Nb₅Se₄ (space group I4/m, no. 87) by DFT (r2SCAN) -> formation energy -0.8 eV/atom
Ba₂BiSbBr₂ (space group P4̄m2, no. 115) by r2SCAN+rVV10 -> density 6.18 g/cm³, cohesive energy 3.86 eV/atom, states at Fermi level 0.04 per eV per atom
benitoite-type BaTiGe₃O₉ by DFT (r2SCAN) -> density 4.42 g/cm³, energy above competing phases 19 meV/atom, cohesive energy 5.54 eV/atom
NaLiMg₂As₂ (space group P4/nmm, no. 129) by DD-r2SCANH with spin-orbit coupling -> calculated band gap 2.5 eV
K₄PdH₄Te (space group C2/m, no. 12) by r2SCAN with spin-orbit coupling -> spin splitting at the conduction edge in r2SCAN 0.000 meV, spin splitting at the valence edge in r2SCAN 0.000 meV, linear coefficient of the conduction edge's spin splitting in r2SCAN 0.00 eV Å, linear coefficient of the valence edge's spin splitting in r2SCAN 0.00 eV Å, valley splitting of the valence edge in r2SCAN 0.000 meV
Ba₂Pb (space group P4₂/mnm, no. 136) by rev-vdW-DF2 -> volume 58 Å³/atom
SrRuBH (space group P4/nmm) by DFT (r2SCAN) -> formation energy -0.5 eV/atom
Rh₆Sn₅B₂ (space group P6̄2m, no. 189) by DFT (r2SCAN) -> density 9.71 g/cm³, energy above competing phases -13 meV/atom, cohesive energy 5.19 eV/atom, states at Fermi level 0.25 per eV per atom
ThB₁₂ (space group Fm3̄m, no. 225) by DFT (r2SCAN) -> density 5.48 g/cm³, energy above competing phases 27 meV/atom, cohesive energy 6.43 eV/atom, states at Fermi level 0.12 per eV per atom
ZrNCl (space group R3̄m, no. 166) by r2SCAN+rVV10 -> calculated Kane energy of the transition across the least direct gap 0.03 eV
Lu₃Al₂F₁₅ (space group P1̄, no. 2) by DFT (r2SCAN) -> density 4.95 g/cm³, energy above competing phases 53 meV/atom, cohesive energy 5.80 eV/atom
cubic CsGeI₃ (space group Pm3̄m, no. 221) by r2SCAN+rVV10 -> magnetic moment 0.0 μB/atom
TiO(SeO4) (space group P21/c) by r2SCAN+rVV10 -> density 3.87 g/cm³, energy above competing phases 41 meV/atom, cohesive energy 4.89 eV/atom
Nb₂SnC MAX phase by PET-OMAD, Reuss's bound at 300 K (on a structure that the potential relaxed and DFT didn't) -> Reuss bulk modulus at 300 K by a learned potential 152 GPa [measured: bulk modulus = 180 GPa (211 MAX phase, hexagonal, powder, 300 K, high-pressure synchrotron XRD in DAC)]
Tl₂SrF₄ (space group I4/mmm, no. 139) by hybrid DFT (HSE06) -> volume 22 Å³/atom
ZrIrSn (space group F4̄3m, no. 216) by PET-OMAD, quasi-harmonic to first order (on a structure that the potential relaxed and DFT didn't) -> mean linear thermal expansion at 300 K by a learned potential 8.0 10⁻⁶/K, mean linear thermal expansion from 300 to 1000 K by a learned potential 8.2 10⁻⁶/K, mean Grüneisen parameter at 300 K by a learned potential 1.76, thermal expansion along a at 300 K by a learned potential 8.0 10⁻⁶/K, thermal expansion along b at 300 K by a learned potential 8.0 10⁻⁶/K, thermal expansion along c at 300 K by a learned potential 8.0 10⁻⁶/K
Sr₁₀As₉ (space group R3̄m, no. 166) by r2SCAN+rVV10 -> density 4.30 g/cm³, cohesive energy 3.71 eV/atom, states at Fermi level 0.121 per eV per atom
Au5Cd (space group R32) by DFT (r2SCAN) -> formation energy -0.1 eV/atom
ScAlN₂ (space group Pmc2₁, no. 26) by DFT (r2SCAN) -> formation energy -1.7 eV/atom
NbS₂BrCl (space group P1̄, no. 2) by r2SCAN+rVV10 -> volume 23 Å³/atom
La₂Tl₂I (space group P6₃/mmc, no. 194) by r2SCAN+rVV10 -> density 8.28 g/cm³, cohesive energy 3.73 eV/atom
Pb₂DySbO₆ (space group R3, no. 146) by r2SCAN, an upper bound -> depth of the polar well 1.2 meV per atom, barrier to reversing the polarisation 6.7 meV per atom
Zr₃TiPb₂C₂ (space group P3m1, no. 156) by DFT (r2SCAN) -> resistivity at 300 K 21 μΩ cm
K₂NaPtGe₄ (space group Pmmn, no. 59) by r2SCAN+rVV10 -> formation energy -0.3 eV/atom